{"formula": "Ca1 O5 Pb1 S1 Ti2", "sg": "Amm2", "xc": "DFT-r2SCAN", "volume [Å³ per atom]": 14.8}
{"formula": "ordered MoS0.5Se1.5", "sg": "P3m1", "xc": "rev-vdW-DF2", "volume [Å³ per atom]": 20.1}
{"formula": "α-NaFeO2-type SrHfN2", "xc": "AM05", "volume [Å³ per atom]": 14.1}
{"formula": "ScIn3O6", "sg": "R3", "xc": "DFT-PBE", "volume [Å³ per atom]": 13.0}
{"formula": "Bi1 Li1", "sg": "P4/mmm", "case": "under 2 GPa pressure", "xc": "DFT-PBE", "volume [Å³ per atom]": 23.0}
{"formula": "L12 Pt3Mn", "sg": "Pm-3m", "case": "AFM stacking of FM (001) layers", "xc": "DFT-PBE", "volume [Å³ per atom]": 15.1, "measured": "Pt3Mn (Pm-3m): volume = 14.83 Å³/atom (diffraction)"}
{"formula": "ordered Sn0.25Si0.625Ge0.125", "sg": "P3m1", "case": "-0.5% axial strain in the [11-20] direction", "xc": "DFT-PBE", "volume [Å³ per atom]": 24.4}
{"formula": "Ba1 Cu1 Fe1 O5 Y1", "sg": "P4mm", "case": "biaxial ε_∥ = -1%, (001) plane", "xc": "DFT-PBE", "volume [Å³ per atom]": 13.1}